Calculated properties

formula	space group	system	theory	result	measured
SrGeH	Cmcm, No. 63	-	DFT (r2SCAN)	magnetic moment 0.00 μB per atom	-
Na2Tl	Cmcm	-	DFT (r2SCAN)	mean atomic volume 27.9 Å³/atom	Na2Tl (C2221): volume 30.14 Å³/atom (diffraction)
SmScO3	Pnma, No. 62	-	DFT (r2SCAN)	ΔHf -3.83 eV atom⁻¹	-
Er3Tl	Pm-3m, No. 221	-	DFT (PBEsol)	average linear CTE at room temperature from full quasi-harmonic PBEsol calculations 15.9 10⁻⁶/K; fraction of the positive thermal expansion canceled by negative-Grüneisen modes at room temperature (PBEsol) 0.0 %	-
NiSi3P4	I-42m, No. 121	-	PBEsol, on the structure from r2SCAN	PBEsol high-frequency dielectric constant 18.68	-
Ca3Zn2Ga2	Immm, No. 71	wavelength: 633, thickness: 10	r2SCAN+rVV10, from the optical spectrum	Drude plasma frequency 4.19 eV	-
Ca3SbN	P63/mmc	-	hybrid DFT (HSE06)	calculated minimum vertical gap between the valence and conduction bands 1.23 eV	-
Ga2OSe2	Cm, No. 8	-	r2SCAN+rVV10	effective hole mass mh* along the direction of largest mass 4.54 m₀; energy separation between the highest and second-highest valence bands at the VBM k-point 0.16 eV; smallest splitting between the lowest and next conduction bands near the conduction band minimum 0.94 eV; smallest energy separation to the next band among states near the valence band maximum 0.13 eV; mean in-plane effective mass of electrons me* 0.15 m₀	-